Simulation summary

Calculations on InGa₄As₃Sb₂ (#160) with SevenNet-l3i5 (machine-learned potential) yield a VRH shear modulus G of 22.14 GPa, a Hill-averaged Young's modulus of 57.06 GPa, a stiffness matrix element C11 of 76.45 GPa, a stiffness matrix element C12 of 30.23 GPa, a stiffness matrix element C13 of 27.13 GPa and a stiffness matrix element C33 of 82.81 GPa.
Calculations on Nb₄TiCN₄ (#187) with PET-OMat-S (machine-learned potential) yield a VRH shear modulus G of 183.7 GPa, a Hill-averaged Young's modulus of 454.1 GPa, a stiffness matrix element C11 of 521.6 GPa, a stiffness matrix element C12 of 159.1 GPa, a stiffness matrix element C13 of 135.3 GPa and a stiffness matrix element C33 of 696.3 GPa. In the lab, Nb4TiCN4 (alloy, Fm-3m) shows a Young's modulus of 460 GPa (sound velocity).